DFT results

## LuO3Y in R32
DFT (PBE) results
remark: without LO-TO splitting
top optical phonon: 577 cm-1

## hexagonal close-packed Pd, +2.25% shear strain between [1-100] and [0001]
rev-vdW-DF2 results
remark: without LO-TO splitting
top optical phonon: 219 cm-1

## Zn3In in Pm-3m
PET-OMat-S (machine-learned potential) results
remark: without LO-TO splitting
top optical phonon: 132 cm-1

## R8 Si in R-3, -1% biaxial strain in the (0001) plane
SevenNet-0 (machine-learned potential) results
remark: without LO-TO splitting
top optical phonon: 342 cm-1
experimental value: unstrained Si (diamond cubic, Fd-3m): highest zone-centre phonon 520 cm⁻¹ (single crystal, micro-Raman)

## PtNi7Ge2Si6 in Pm
MACE-MPA-0 (machine-learned potential) results
remark: without LO-TO splitting
top optical phonon: 391 cm-1

## diamond-cubic Ge in Fd-3m
CHGNet 0.3.0 (machine-learned potential) results
remark: without LO-TO splitting
top optical phonon: 157 cm-1
experimental value: highest zone-centre phonon 300.5 cm⁻¹ (diamond cubic, 300 K, micro-Raman spectroscopy)

## HgNSr in P4_2/mmc
PET-MAD-S 1.6 (machine-learned potential) results
remark: without LO-TO splitting
top optical phonon: 516 cm-1

## CuTe, sheet, +0.5% biaxial strain in its plane
PBE+D3 results
remark: without LO-TO splitting
top optical phonon: 196 cm-1

## ordered Hf0.5Zr0.5N in P4/nmm
DFT (PBE) results
remark: without LO-TO splitting
top optical phonon: 500 cm-1

## F2LuSe2Y in R-3m, -1.6% biaxial strain in the (0001) plane
DFT (PBE) results
remark: without LO-TO splitting
top optical phonon: 423 cm-1

## VWC2 in P-6m2
SevenNet-l3i5 (machine-learned potential) results
remark: without LO-TO splitting
top optical phonon: 600 cm-1

## BaSrNCl in R3m, on the lattice of BaSrNBr
DFT (PBE) results
remark: without LO-TO splitting
top optical phonon: 356 cm-1

## ordered Mg0.75Zn0.25Se in P4/mmm
MACE-MPA-0 (machine-learned potential) results
remark: without LO-TO splitting
top optical phonon: 248 cm-1

## O4SiTi in Cmmm, +1.5% uniaxial strain along [001]
DFT (PBEsol) results
remark: without LO-TO splitting
top optical phonon: 845 cm-1

## GaInN3Y in P3m1
MACE-MPA-0 (machine-learned potential) results
remark: without LO-TO splitting
top optical phonon: 516 cm-1

## CdI2-type HfSe2, +3% biaxial strain in the (0001) plane, other dimensions held
MACE-MPA-0+D3(BJ) (machine-learned potential) results
remark: without LO-TO splitting
top optical phonon: 196 cm-1

## ordered CaZr0.5Ti0.5O3 in P4/mmm
SevenNet-l3i5 (machine-learned potential) results
remark: without LO-TO splitting
top optical phonon: 832 cm-1

## BiInSe3, isolated sheet
MACE-MPA-0 (machine-learned potential) results
remark: without LO-TO splitting
top optical phonon: 217 cm-1

## MgHgSeTe in P3m1
DFT (PBEsol) results
remark: without LO-TO splitting
top optical phonon: 280 cm-1

## wurtzite AlN in P6_3mc, +2.4% biaxial strain in the (0001) plane
DFT (r2SCAN) results
remark: without LO-TO splitting
top optical phonon: 722 cm-1
experimental value: AlN (F-43m): highest zone-centre phonon 646 cm⁻¹ (film, infrared spectroscopic ellipsometry)

## HfWO5 in I4mm
PET-MAD-S 1.6 (machine-learned potential) results
remark: without LO-TO splitting
top optical phonon: 1035 cm-1

## SnSiO4 in Cmmm, -0.5% uniaxial strain along [001]
DFT (PBE) results
remark: without LO-TO splitting
top optical phonon: 802 cm-1

## O3SnZn in C2/m
MACE-MPA-0 (machine-learned potential) results
remark: without LO-TO splitting
top optical phonon: 668 cm-1

## BiCl6K2Li in P4/mmm
DFT (PBE) results
remark: without LO-TO splitting
top optical phonon: 254 cm-1

## ordered Ta0.5Nb0.5N in P2/m
PET-OMAD-S (machine-learned potential) results
remark: without LO-TO splitting
top optical phonon: 631 cm-1

## LiSbTe2 in R-3m
DFT (PBEsol) results
remark: without LO-TO splitting
top optical phonon: 220 cm-1

## Cs2GeI6Pb in Fm-3m
PET-OMat-S+D3(BJ) (machine-learned potential) results
remark: without LO-TO splitting
top optical phonon: 126 cm-1

## AlMoTiW in F-43m
DFT (PBE) results
remark: without LO-TO splitting
top optical phonon: 326 cm-1

## InLu3N4 in I4/mmm
PET-OMAD-S (machine-learned potential) results
remark: without LO-TO splitting
top optical phonon: 493 cm-1

## CoCu5 in P4/mmm
MACE-MPA-0 (machine-learned potential) results
remark: without LO-TO splitting
top optical phonon: 231 cm-1

## La2O2Se in P-3m1, -3% biaxial strain in the (0001) plane, other dimensions held
PET-OMat-S (machine-learned potential) results
remark: without LO-TO splitting
top optical phonon: 385 cm-1

## Pb2SnTaO6 in P4/mmm
SevenNet-0 (machine-learned potential) results
remark: without LO-TO splitting
top optical phonon: 617 cm-1